Computed values

monoclinic GeSi₃ (P2/m, no. 10), +1% uniaxial deformation along [100], cell otherwise fixed | Tersoff (force field) (remark: without LO-TO splitting) | highest Γ-point phonon frequency 521 cm^-1; vs measured: Si0.75Ge0.25 (diamond-type random alloy, Fd-3m): highest zone-centre phonon = 502 cm⁻¹ (film, 300 K, Raman scattering)
rhombohedral Hf₇CN₆ (R-3m, no. 166), under biaxial strain of +2% in the (0001) plane, other dimensions fixed | PBEsol | DOS near E_F (about ±0.4 eV) 0.292 states/eV per atom | ΔE vs. the undeformed cell 17.79 meV per atom | mean biaxial stress (tension positive) 12.07 GPa
orthorhombic GaIn₃SbAs₃ (Pmm2, no. 25), biaxial ε_∥ = -1%, (001) plane | PET-OMat-S+D3(BJ) (machine-learned potential) | volume 28.4 A^3/atom
orthorhombic VMoTi₂Si₄ (Pmm2, no. 25), biaxial ε_∥ = +3%, (010) plane | PBE | volume 15.0 A^3/atom
monoclinic As₂Se₃ (C2/m, no. 12), uniaxial strain ∥ [001]: +1% | HSE06@PBE (remark: doubtful: the k-points may have missed a band edge, or a crossing of bands) | theoretical band gap 0.95 eV; vs measured: unstrained As2Se3 (amorphous): optical gap = 1.7 eV (optical absorption edge)
tetragonal GaSb (P4/nmm, no. 129) | r2SCAN (remark: doubtful) | DOS near E_F (about ±0.2 eV) 0.465 states/eV per atom | average v_F 8.962 10⁵ m/s
tetragonal Pd₆TaSc (P4/mmm, no. 123), uniaxial strain ∥ [110]: -3% | PBEsol | volume 14.9 A^3/atom
Pd₅CoBr₂, ultrathin sheet, with the lattice vectors of CoPd₅I₂ | PBEsol | mean nearest-neighbour (NN) spacing 2.638 Å | z_max − z_min of the atomic positions 7.009 Å | ⟨d⟩ from the Br site to its 4 NNs 2.632 Å
hexagonal Ni₃La₇ (P6₃mc, no. 186), biaxial ε_∥ = -1%, (10-10) plane | MACE-MPA-0 (machine-learned potential) | ΔE vs. the undeformed cell 0.917 meV per atom | mean biaxial stress (tension positive) -0.519 GPa
hexagonal V₂CuAuSe₄ (P-6m2, no. 187), 5 GPa | PBEsol | theoretical band gap 0.00 eV
cubic HgY (Pm-3m, no. 221), biaxial ε_∥ = -2%, (001) plane | vdW-DF-cx | volume 23.9 A^3/atom; vs measured: unstrained HgY (Pm-3m): volume = 24.96 Å³/atom (diffraction)
triclinic In₄SeS₃ (P1, no. 1), biaxial ε_∥ = -1.5%, (001) plane | PBEsol+D3 | directionally averaged hole effective mass (harmonic mean) 0.323 m₀
tetragonal B₁₂PbSi (P4/mmm, no. 123) | HSE06 | theoretical minimum direct band gap 0.873 eV
CsMgI3 (P63/mmc) | HSE06 | theoretical minimum direct band gap 4.278 eV; vs measured: band gap = 4.8 eV (CsNiCl3 type, approximate value)
trigonal Pb₂SSe (P3m1, no. 156) | LDA | theoretical band gap 0.00 eV; vs measured: PbS0.5Se0.5 (alloy, Fm-3m): band gap = 0.33 eV (300 K)
M-type TaLuO₄, biaxial ε_∥ = -0.5%, (010) plane | PBE | volume 11.9 A^3/atom; vs measured: unstrained TaLuO4 (P2/c): volume = 11.92 Å³/atom (diffraction)
tetragonal TiO₂ (P4₂/nmc, no. 137) | LDA (remark: without LO-TO splitting) | highest Γ-point phonon frequency 701 cm^-1; vs measured: TiO2 (rutile, P42/mnm): highest zone-centre phonon = 826 cm⁻¹ (Raman-active B2g mode)
monoclinic Ge₂Sb₂Se₂Te₃ (Cm, no. 8), biaxial ε_∥ = -1.5%, (100) plane | PBEsol | ΔE vs. the undeformed cell 4.990 meV per atom | mean biaxial stress (tension positive) -1.849 GPa
trigonal Ga₃InN₄ (P3m1, no. 156), uniaxial strain ∥ [0001]: -2% | PBE+D4 | ΔE vs. the undeformed cell 4.750 meV per atom | uniaxial stress σ (positive in tension) -5.965 GPa
CsCl-type RhGd, 4 GPa | LDA | theoretical band gap 0.00 eV
monoclinic Al₃P₂As (Cm, no. 8) | PBE | ρ_calc 2.769 g/cm3 | mean nearest-neighbour (NN) spacing 2.400 Å | a-axis length 6.839 Å | lattice parameter b 11.85 Å | lattice parameter c 6.840 Å | angle β between the conventional lattice vectors a and c 109.5 °
half-Heusler BiPtGd | r2SCAN | volume 25.6 A^3/atom
ZnSnSb2 (I-42d), at 1 GPa | MACE-MPA-0 (machine-learned potential) | lowest zone-centre optic mode frequency (negative when imaginary) 40.21 cm^-1
In3Se2S, sheet | r2SCAN (remark: doubtful) | conduction band minimum below the vacuum level 4.36 eV